Computed values

PBE run on SiTi2Zn(110) (Pmmm), 4.5 Å film finished: electronic density of states near the Fermi level (within about 0.2 eV) = 1.158 states/eV per atom
PET-OMAD-S (machine-learned potential) run on CNTiZr (R3m), neutral Ti vacancy, 28-atom cell, from the pure elements finished: formation energy = 6.43 eV
PBE run on Si2N2O (Cmc21) finished: computed smallest valence-to-conduction band gap at the same k-point = 5.914 eV
r2SCAN run on Li2CuO2 (Immm), (010) surface, 7.4 Å film (remark: doubtful: it includes the strain energy of another functional's geometry) finished: surface energy per unit area = 0.71 J/m²
HSE06@PBE run on GeN4Si2 (Pm), C at the N position (site 2 of 8), 6.25% C finished: computed largest energy gap near the Fermi level = 1.859 eV, computed energy gap between occupied and unoccupied states = 1.785 eV, cell spin magnetic moment = 1 μB, maximum local spin moment = 0.233 μB
r2SCAN+D4 run on MgCd2Zn3O6 (Cm), neutral Cd vacancy (site 1 of 2), 36-atom cell, from the pure elements finished: formation energy = 5.41 eV
rev-vdW-DF2 run on Ta2C, (10-10) film, about 11 Å thick, with W for the outermost Ta finished: computed E_gap = 0.00 eV
LDA+SOC run on Ag4AlCu3 (Pmm2), Cd at the Ag position (next to 10 Ag and 2 Cu), 25% Cd finished: electronic density of states near the Fermi level (within about 0.4 eV) = 0.307 states/eV per atom
PBE run on Co3Ni2Si10 (P-1), Au substituting for Ni, 1 in 4 finished: ΔE_sub = 2.14 eV
optB88-vdW run on ordered PtGe0.5Si0.5(100) (Pmma), 9.8 Å film (remark: doubtful: it includes the strain energy of another functional's geometry) finished: surface energy per unit area = 0.63 J/m²
MACE-MPA-0 (machine-learned potential) run on InScN2 (Cm), (010) surface, 8.9 Å film finished: surface energy per unit area = 1.34 J/m²
PET-MAD-S 1.6 (machine-learned potential) run on CsReN2F2 (C2/c) (remark: without LO-TO splitting) finished: highest phonon wavenumber at q = 0 (without LO–TO splitting) = 1071 cm-1
PBEsol run on Co3Sn2S2 (R-3m), Se substituting for S, 1 in 8 finished: cell spin magnetic moment = 3.985 μB, maximum local spin moment = 0.344 μB
SevenNet-l3i5 (machine-learned potential) run on ordered Mg0.6Zn0.4O (C2/m) finished: volume per atom = 9.9 Å^3/atom
LDA run on ordered MoS0.5Se1.5 (P3m1), neutral S on the Mo site (next to 3 S and 3 Se), under -1% of biaxial strain in the (0001) plane, 24-atom cell finished: computed energy gap between occupied and unoccupied states = 0.000 eV
LDA run on BiSb3Te6 (Pm) (remark: doubtful: it includes the strain energy of another functional's geometry) finished: heat of formation = -0.14 eV per atom
PBE+D3(BJ) run on beta-gallium(II) sulfide, two-dimensional crystal, 2 layers finished: E_vac − E_VBM = 6.00 eV; vs measured: GaS (P63/mmc): ionisation energy 6.5 eV (ultraviolet photoemission in ultrahigh vacuum)
PBE+D3(BJ) run on ordered InSe0.5S0.5 (R3m), two-dimensional crystal, 1 layer finished: cleaving energy = 0.30 J/m²
PBE run on AlPb11S4Se4Te4 (P3m1) (remark: doubtful: the moment doesn't fit the electron count, so bands are partly filled on this k-mesh) finished: maximum local spin moment = 0.050 μB
PBEsol run on ordered AlP0.5Sb0.5 (P-4m2), Ge at the Sb position, 1 in 8 finished: a-axis lattice constant = 4.058 angstrom, c = 5.877 angstrom, ⟨dNN⟩ (dopant site, 4-fold coordination) = 2.440 angstrom, volume change per atom = -1.469 %
LDA run on hexagonal nickel monosulfide(11-20), 5.1 Å film finished: surface energy per unit area = 0.86 J/m²
PBEsol run on Al3AuLa(100) (I4mm), 4.4 Å film finished: computed E_gap = 0.00 eV; vs measured: bulk Al3AuLa (I4mm): band gap 0 eV (a metal, no gap)
PBE run on LiNbS3(11-20) (R3c), 9.5 Å film finished: E_vac − E_VBM = 6.38 eV
PBEsol run on PtCdAl4 (R-3m) finished: electronic density of states near the Fermi level (within about 0.2 eV) = 0.314 states/eV per atom